DFT results

Compound & Symmetry & Case & expt. & Method & Cell volume per atom [Å³/atom] \\
\hline
NaUO$_4$ & R$\bar{3}$m & +2.4% equibiaxial strain in (0001) & unstrained NaUO4 (R-3m): volume = 13.28 Å³/atom (diffraction) & r2SCAN+SOC & 13.5 \\
B$_2$Al$_4$As$_5$P & P3m1 & - & - & DFT-r2SCAN & 19.5 \\
Pb6Se5 & C2/m & - & - & DFT-PBEsol & 29.3 \\
LaCuCdAs2 & P3m1 & - & - & r2SCAN0 & 23.1 \\
Au$_2$In$_2$SnSb & R3m & - & - & MACE-MPA-0 (machine-learned potential) & 26.0 \\
Ge$_4$SSe$_2$Te & P4mm & - & - & DFT-r2SCAN & 23.4 \\
NbW4Co5 & P4/mmm & - & - & DFT (LDA) & 12.8 \\
VMo$_3$SSe$_7$ & Pm & - & - & r2SCAN+D3(BJ) & 20.0 \\